Compound & Theory & Shear modulus (Hill average) [GPa] & Young's modulus (Hill average) [GPa] & Elastic constant C11 [GPa] & Elastic constant C12 [GPa] & Elastic constant C13 [GPa] & Elastic constant C33 [GPa] & experimental value \\
\hline
InN & GFN1-xTB (tight binding) & 28.53 & 76.16 & 118.7 & 57.04 & 52.34 & 131.1 & C12 = 104 GPa (298 K); InN (P63mc): C11 = 225 GPa (film, grazing-incidence inelastic x-ray scattering), C13 = 108 GPa (film, grazing-incidence inelastic x-ray scattering), C33 = 265 GPa (film, grazing-incidence inelastic x-ray scattering) \\